Simulation summary

Crystal & Space group & System & experiment & Theory & Remark & Result \\
\hline
HfSn$_{3}$S$_{8}$ & P$\bar{3}$m1 & - & - & r2SCAN+rVV10 & - & computed bandgap 1.00 eV \\
Ag2As2S3Te3 & Cm & - & - & PBEsol & - & D(E) averaged from about 0.4 eV below to about 0.4 eV above E$_{F}$ 0.305 states/eV per atom \\
Li2AgPb & F-43m & - & - & PBEsol & - & formation energy per atom -0.29 eV per atom \\
SnSi$_{3}$Ge$_{4}$ & P3m1 & $\mathrm{F_{i}}$ (q = 0) center, 32-atom cell & - & PBEsol & - & greatest distance moved by any host atom 0.048 Å \\
Sc$_{5}$Al$_{2}$N$_{7}$ & C2/m & - & - & MACE-MPA-0 (machine-learned potential) & - & bulk modulus 218 GPa \\
CuCrBr$_{4}$ & P2/m & 2D form, 2 layers & - & HSE06 & - & largest local magnetic moment (spin contribution) 2.992 Bohr magnetons \\
NaLi6Sc & R-3m & - & - & PET-OMat-S (machine-learned potential) & - & bulk modulus 15 GPa \\
(11$\bar{2}$0) Ga$_{2}$AsSb surface & P3m1 & 10.6 Å film & - & PBE & - & E$_{surf}$ 0.37 J m⁻² \\
(11$\bar{2}$0) MgZnO$_{2}$ surface & P3m1 & 6.5 Å film & - & PBE & doubtful: it includes the strain energy of another functional's geometry & E$_{surf}$ 1.13 J m⁻² \\
TlAl & R-3m & - & - & MACE-MPA-0 (machine-learned potential) & - & cell volume per atom 24.6 A^3/atom \\
Zn$_{4}$SO$_{3}$ & P$\bar{4}$3m & $\mathrm{Vac_{O}}$ (q = 0) center, 32-atom cell, from the pure elements & - & PBEsol & doubtful: it includes the strain energy of another functional's geometry & energy of formation 4.03 eV \\
VNbSe$_{4}$ & P2/m & 2D form, 2 layers & - & PBE+D3(BJ) & - & mean nearest-neighbour (NN) spacing 2.517 Å; z$_{max}$ − z$_{min}$ of the atomic positions 9.364 Å; mean interlayer d-spacing 6.043 Å \\
W2C & Pbcn & Cl substituting for C, 1 in 8 & - & r2SCAN & doubtful: it includes the strain energy of another functional's geometry & substitution energy E$_{sub}$ 5.54 eV \\
(010) Ta$_{2}$O$_{5}$ surface & Cmmm & 19.5 Å film & Ta2O5 (phase not stated): electron affinity = 3.3 eV & PBEsol & - & E$_{vac}$ − E$_{CBM}$ 4.72 eV \\
Zn4TeSeO2 & P-42m & - & - & PBE & doubtful: the cell and its end members may not have kept one structure & ΔH$_{mix}$ relative to Zn$_{4}$TeSe$_{3}$ (P$\bar{4}$3m) and Zn$_{4}$TeO$_{3}$ (P$\bar{4}$3m) 61.92 meV/atom \\
(100) Ga$_{3}$AsSb$_{2}$ surface & I$\bar{4}$m2 & 4.2 Å film & - & PBE & - & ionization energy 4.79 eV \\
(11$\bar{2}$0) Ga$_{2}$AlAs$_{3}$ surface & P3m1 & 8.1 Å film & - & PET-MAD-S 1.6 (machine-learned potential) & - & E$_{surf}$ 0.74 J m⁻² \\
Ti$_{4}$GaAl$_{3}$ & Pmmm & $\mathrm{Zr_{Ti}}$ center, 1 in 16 & - & r2SCAN & - & substitution energy E$_{sub}$ 0.08 eV \\
TiCo$_{3}$Al$_{2}$ & Pmma & - & - & optB86b-vdW & - & D(E) averaged from about 0.4 eV below to about 0.4 eV above E$_{F}$ 0.555 states/eV per atom; near-E$_{F}$ spin polarization 21.04 %; largest local magnetic moment (spin contribution) 0.398 Bohr magnetons \\
TiVSe$_{2}$Te$_{2}$ & Pm & 2D form, 2 layers & - & LDA & - & net magnetization 0.16 μB per atom \\
diamond cubic Si & - & $\mathrm{P_{Si}}$ center, 3.12% P & undoped Si (diamond cubic, Fd-3m): band gap = 1.12 eV (300 K, absorptance spectroscopy with Tauc analysis) & PBE & - & computed width of the largest electronic gap close to E$_{F}$ 0.733 eV; computed highest occupied to lowest unoccupied eigenvalue gap 0.000 eV \\
K$_{4}$SeS$_{4}$ & P$\bar{4}$3m & - & - & PBE & - & density ρ 2.132 g/cc; mean nearest-neighbour (NN) spacing 2.768 Å; cell parameter a 6.566 Å; average distance d$_{avg}$ from K to the 7 nearest atoms 3.321 Å \\
CdI2-type FeBr$_{2}$ & P$\bar{3}$m1 & 2D form, 4 layers & - & r2SCAN+rVV10 & - & cleavage energy 0.24 J m⁻² \\
MgZn$_{2}$O$_{3}$ & P2/m & $\mathrm{H_{i}}$ (q = 0) center, 48-atom cell, from the pure elements & - & PET-OMat-S (machine-learned potential) & - & energy of formation 1.59 eV \\
(100) HfSnO$_{4}$ surface & Cmmm & 13.6 Å film & - & HSE06@PBE & - & computed direct gap E$_{g}$,dir 3.289 eV \\
Ti3ZrSe7Te & - & sheet & - & PBEsol & - & formation energy per atom -1.10 eV per atom \\
La3PTe2 & I4/mmm & (110) surface, 12.7 Å film & - & r2SCAN & doubtful & density of states at the Fermi level 0.352 states/eV per atom \\
YNi$_{5}$ & P6/mmm & - & a = 4.892, c = 3.975 Å & PBE & - & cell parameter a 4.888 Å; c 3.961 Å \\
monteponite (CdO) & - & (110) facet, 6.7 Å film & CdO (Fm-3m): mean surface energy = 0.5 J/m² (rough surface enthalpy from heat of dissolution of powder, heat of solution calorimetry) & revPBE & doubtful: it includes the strain energy of another functional's geometry & E$_{surf}$ 0.93 J m⁻² \\
(001) rocksalt NbC surface & Fm$\bar{3}$m & 9.0 Å film & NbC (Fm-3m): work function = 3.8 eV & r2SCAN & - & WF 3.53 eV \\
GaBP2 & R3m & neutral Cu interstitial, under +1% of biaxial strain in the (0001) plane ({111} on the underlying cubic axes), 28-atom cell & - & PBE & - & greatest distance moved by any host atom 0.477 Å \\
In$_{2}$Ga$_{2}$AsSb$_{3}$ & R3m & $\mathrm{As_{In}}$ (q = 0) center (site 2 of 2), 32-atom cell & - & r2SCAN & - & D(E) averaged from about 0.4 eV below to about 0.4 eV above E$_{F}$ 0.104 states/eV per atom \\